Within PET-OMAD-S (machine-learned potential), NaLuTe2 in P3m1 (P3m1 order with 25% unlike pairs) is found to have an energy difference ΔE with respect to the P63/mmc ordered configuration of 173.3 meV/atom.

Within HSE, Sn$_3$Si$_4$C$_5$ in P3m1 is found to have a density of states within about 0.4 eV of the Fermi energy of 0.132 states/eV per atom.

Al$_2$TeSe in Ima2 was studied in TM, where its density of states within about 0.4 eV of the Fermi energy equals 0.090 states/eV per atom.

Pd$_2$NdSrAs$_2$ in Imm2 was studied in GGA-PBEsol, where its density equals 7.568 g cm⁻³, its mean distance to the closest neighbouring atom equals 2.694 angstrom, its a-axis length equals 4.262 angstrom, its length of lattice vector b equals 16.45 angstrom, its length of lattice vector c equals 7.441 angstrom and its average distance from the Nd site to its 12 nearest neighbors equals 3.202 angstrom.

Ta5WCo6 in Immm (on the lattice of Ta5WMo6) was studied in r²SCAN, where its bulk modulus B equals 117 GPa.

HgF in P6$_3$mc was studied in r²SCAN+D4 (remark: doubtful: it includes the strain energy of another functional's geometry), where its structural energy difference relative to the I4/mmm form equals 351.3 meV/atom.

Within GGA-PBEsol, CrCaF$_6$ in R-3m is found to have a cell volume per atom of 11.5 Å^3/atom. As measured, CrCaF6 (R-3) has a volume of 14.54 Å³/atom (diffraction).

Bi$_2$CaO$_6$ in P-31m ((10-10) plane strained biaxially by -1%) was studied in MN15, where its calculated electronic band gap equals 4.44 eV.

RuInF6 in R-3m was studied in SevenNet-0 (machine-learned potential) (remark: not the ground state), where its E$_f$ equals -1.79 eV/atom.

Within r²SCAN+D3(BJ), CH$_8$AsN$_3$O$_4$ in P2$_1$/c (at p = 4 GPa) is found to have a cell volume per atom of 7.9 Å^3/atom. When CH8AsN3O4 (P21/c) at ambient pressure is measured, the volume is 9.58 Å³/atom (295 K, diffraction).

Within r²SCAN, Ni$_8$LaCaSr$_2$ in R3m is found to have a cell volume per atom of 16.1 Å^3/atom.

Within HSE, Ru$_2$Si$_3$ in P-4c2 (constrained to the Pt$_2$Si$_3$ lattice) is found to have a calculated electronic band gap of 0.51 eV. In experiments on unstrained Ru2Si3 (tetragonal, P-4c2), the band gap is 0.44 eV (high-temperature phase, above 1200 K, high-temperature resistivity).

Within PET-OMat-S (machine-learned potential), RuSn2 in I4/mcm (-2.4% uniaxial strain along [100]) is found to have a cell volume per atom of 19.9 Å^3/atom. As measured, unstrained RuSn2 (I4/mcm) has a volume of 19.37 Å³/atom (diffraction).

AlGa$_3$PAs$_3$ in P3m1 ((10-10) plane strained biaxially by -1%) was studied in SCAN+rVV10, where its CBM effective mass equals 0.14 m₀.

Within TPSS, HfPtS3Te in P3m1 (+4.5% uniaxial strain along [0001], other dimensions held) is found to have a median of the optical transition energies of 2.826 eV.

A two-dimensional structure of Sn$_2$SeTe was studied in HSE, where its electron affinity (EA) equals 3.21 eV.